DFT results

Lu4C2SSe in P-6m2, no. 187 | PET-OMAD-S (machine-learned potential) (remark: without LO-TO splitting) | maximum zone-center phonon frequency (no LO-TO splitting): 498 cm-1
Sc4As3Se in Cmmm, no. 65 | HSE06 (remark: without LO-TO splitting) | maximum zone-center phonon frequency (no LO-TO splitting): 280 cm-1
Al3P2As in I-4m2, no. 119, external pressure of 3 GPa | PBEsol (remark: without LO-TO splitting) | maximum zone-center phonon frequency (no LO-TO splitting): 451 cm-1
Bi2OS2 in P4/nmm, no. 129, [001], [100] shear strain component = +6.75% | rVV10 (remark: without LO-TO splitting) | maximum zone-center phonon frequency (no LO-TO splitting): 447 cm-1
Ge4RuP4 in P1, no. 1, under biaxial strain of -3% in the (001) plane | PET-MAD-S 1.6 (machine-learned potential) (remark: without LO-TO splitting) | maximum zone-center phonon frequency (no LO-TO splitting): 400 cm-1
KN3 in P4/mmm, no. 123 | LDA (remark: without LO-TO splitting) | maximum zone-center phonon frequency (no LO-TO splitting): 2209 cm-1; vs experiment: KN3 (I4/mcm): highest zone-centre phonon = 2002 cm⁻¹ (infrared)
Mg2RhAu4 in I4/mmm, no. 139 | HSE06 (remark: without LO-TO splitting) | maximum zone-center phonon frequency (no LO-TO splitting): 253 cm-1
PbSi3C3Sn in Pm, no. 6, under biaxial strain of +2% in the (001) plane | r2SCAN (remark: without LO-TO splitting) | maximum zone-center phonon frequency (no LO-TO splitting): 844 cm-1
YTa2Ni2 in I4/mmm | MACE-MPA-0 (machine-learned potential) (remark: without LO-TO splitting) | maximum zone-center phonon frequency (no LO-TO splitting): 185 cm-1
Co4N in Pm-3m, -2% uniaxial strain along [111] | r2SCAN (remark: without LO-TO splitting) | maximum zone-center phonon frequency (no LO-TO splitting): 671 cm-1
In4P2AsSb in P3m1, no. 156 | r2SCAN (remark: without LO-TO splitting) | maximum zone-center phonon frequency (no LO-TO splitting): 320 cm-1
MgHfIrAl in F-43m, no. 216 | PBEsol (remark: without LO-TO splitting) | maximum zone-center phonon frequency (no LO-TO splitting): 332 cm-1
In5AlP4As2 in P3m1, no. 156 | GFN1-xTB (tight binding) (remark: without LO-TO splitting) | maximum zone-center phonon frequency (no LO-TO splitting): 408 cm-1
MgPtIn in F-43m | PBEsol (remark: without LO-TO splitting) | maximum zone-center phonon frequency (no LO-TO splitting): 235 cm-1
Y3Fe2Zn in P4/mmm | r2SCAN (remark: doubtful: it relaxed to a cell whose proportions differ from the given one's by over 8%; without LO-TO splitting) | maximum zone-center phonon frequency (no LO-TO splitting): 187 cm-1
CsPbBr3 in I4/mcm, no. 140, under biaxial strain of +1.6% in the (110) plane, other dimensions fixed | PBEsol (remark: without LO-TO splitting) | maximum zone-center phonon frequency (no LO-TO splitting): 149 cm-1
CsRbCaH4 in I4mm, no. 107, [100], [001] shear strain component = +1.5% | r2SCAN (remark: without LO-TO splitting) | maximum zone-center phonon frequency (no LO-TO splitting): 1095 cm-1
CaMg3H4N4 in P2, no. 3 | MACE-MPA-0 (machine-learned potential) (remark: without LO-TO splitting) | maximum zone-center phonon frequency (no LO-TO splitting): 3133 cm-1
In3Al2P3Sb2 in R3m | PBEsol (remark: without LO-TO splitting) | maximum zone-center phonon frequency (no LO-TO splitting): 421 cm-1
hawleyite (CdS) | r2SCAN (remark: without LO-TO splitting) | maximum zone-center phonon frequency (no LO-TO splitting): 228 cm-1; vs experiment: CdS (F-43m): highest zone-centre phonon = 246 cm⁻¹ (film, 4.1 nm, 100 K, in situ resonant Raman)
In3Ga2As2Bi3 in R3m, on the lattice of In3Ga2As2Sb3 | r2SCAN (remark: without LO-TO splitting) | maximum zone-center phonon frequency (no LO-TO splitting): 248 cm-1
LaGa2AlSb4 in C2/m | r2SCAN (remark: without LO-TO splitting) | maximum zone-center phonon frequency (no LO-TO splitting): 244 cm-1
AlPS2Se2 in P1 | r2SCAN (remark: without LO-TO splitting) | maximum zone-center phonon frequency (no LO-TO splitting): 522 cm-1
rock-salt InP, under biaxial strain of +1% in the (110) plane | vdW-DF-C09 (remark: without LO-TO splitting) | maximum zone-center phonon frequency (no LO-TO splitting): 172 cm-1; vs experiment: unstrained InP (zinc blende (B3), F-43m): highest zone-centre phonon = 306.9 cm⁻¹ (confocal micro-Raman)
Hg4S2SeTe in R3m | PET-MAD-S 1.6 (machine-learned potential) (remark: without LO-TO splitting) | maximum zone-center phonon frequency (no LO-TO splitting): 268 cm-1
AlB4N3P2 in R3m, no. 160 | r2SCAN (remark: without LO-TO splitting) | maximum zone-center phonon frequency (no LO-TO splitting): 1116 cm-1
SrAgLiGe2 in I-4m2, no. 119, same cell size and shape as SrAgCuGe2 | PET-OMat-S (machine-learned potential) (remark: without LO-TO splitting) | maximum zone-center phonon frequency (no LO-TO splitting): 347 cm-1
WAlO4 in C2/m, +4.5% shear strain between [100] and [010] | PET-MAD-S 1.6+D3(BJ) (machine-learned potential) (remark: without LO-TO splitting) | maximum zone-center phonon frequency (no LO-TO splitting): 901 cm-1
Pt2AgAu in P2/m, +2% biaxial strain in the (001) plane | PBEsol (remark: without LO-TO splitting) | maximum zone-center phonon frequency (no LO-TO splitting): 193 cm-1
K6O2S in P-31m, no. 162 | HSE06 (remark: without LO-TO splitting) | maximum zone-center phonon frequency (no LO-TO splitting): 298 cm-1
ScGa4AlP6 in P3m1 | HSE06 (remark: without LO-TO splitting) | maximum zone-center phonon frequency (no LO-TO splitting): 457 cm-1
PbTe in P63/mmc, +0.8% uniaxial strain along [11-20] | r2SCAN (remark: without LO-TO splitting) | maximum zone-center phonon frequency (no LO-TO splitting): 107 cm-1; vs experiment: unstrained PbTe (rocksalt, Fm-3m): highest zone-centre phonon = 31.46 cm⁻¹ (296 K, inelastic neutron scattering)